Simulation summary

Task: estimate the DFT-HSE06 result for Cs3(N3)Se (#113).
Answer: theoretical minimum direct energy gap 2.66 eV

Q: What does DFT-r2SCAN give for Cs3Sb3O8 (#164)?
A: The cell volume per atom is 20.7 Å³/atom.

Q: What does DFT-r2SCAN give for monazite LaCrO4?
A: The formation enthalpy is -2.83 eV per atom.

Q: What does r²SCAN+U+rVV10 give for CsFeCl4 (#40)?
A: The net magnetic moment μ is 0.00 μB/atom.

Q: What does r²SCANh give for Ba3PbHf2O9 (#165) (no spin)?
A: The theoretical minimum direct energy gap is 4.45 eV and the ρ is 8.37 g/cc.

Task: estimate the DFT-PBE result for Fe3SnC (#221).
Answer: maximum local magnetic moment 0.79 Bohr magnetons, spontaneous magnetization 0.00 T, absolute DOS spin polarization at EF 0.0 % and E(lowest non-FM order) − E(FM) -37 meV per magnetic atom

Q: What does DFT-r2SCAN give for V2Mn2FeB2 (#59)?
A: The ρ is 6.42 g/cc, the decomposition energy ΔEd (compound minus competing phases) is 34 meV atom⁻¹, the cohesion energy is 5.18 eV per atom and the D(EF) is 0.40 per eV per atom.

Q: What does DFT-r2SCAN give for Co2Al2Cr7S16 (R3m)?
A: The ρ is 3.63 g/cc, the decomposition energy ΔEd (compound minus competing phases) is 18 meV atom⁻¹ and the cohesion energy is 4.27 eV per atom.

Q: What does DFT-PBEsol give for RbOH·2H2O (I4mm)?
A: The net magnetic moment μ is 0.00 μB/atom.

Q: What does G0W0 from r²SCAN give for Tl2CdSnSe4 (#121) (start: r²SCAN)?
A: The minimum direct band gap Eg (G0W0 on r2SCAN) is 1.54 eV and the lowest direct bandgap relative to the fundamental bandgap (one-shot GW from r2SCAN) is 0.00 eV.
As measured, it has a band gap of 1.39 eV (optical).

Task: estimate the DFT-r2SCAN result for NaCaPt2Cd (Imm2).
Answer: cell volume per atom 21.6 Å³/atom

Q: What does r²SCAN+D4 give for Si3H3OBr7·H2O (#1)?
A: The formation enthalpy is -0.90 eV per atom.